With DFT (r2SCAN), we obtain for CuAlTi2O6 (R3, no. 146) (+2.4% biaxial strain in the (0001) plane) a computed electronic band gap of 1.09 eV.
Calculations on Sn2GePb (P3m1, no. 156) with DFT (PBE) yield a near-Fermi-level density of states (DOS, window half-width ≈ 0.2 eV) of 0.204 states/eV per atom and a Fermi-surface average of v_F of 4.075 10⁵ m/s.
With DFT (PBEsol), we obtain for westerveldite (FeAs) (+1.5% biaxial strain in the (001) plane) a computed electronic band gap of 0.00 eV. Experimentally, unstrained FeAs (Pnma) has a band gap of 0 eV (metallic, no gap).
Calculations on CoNiAl2 (Cmmm, no. 65) with DFT (PBEsol) yield an a-axis length of 5.701 angstrom, a cell parameter along the b axis of 11.48 angstrom, a c lattice constant of 2.813 angstrom, a volumetric mass density of 6.191 g/cm^3, a ⟨d_NN⟩ of 2.458 angstrom and a distance from aluminum to the closest atom in its first coordination shell of 2.452 angstrom.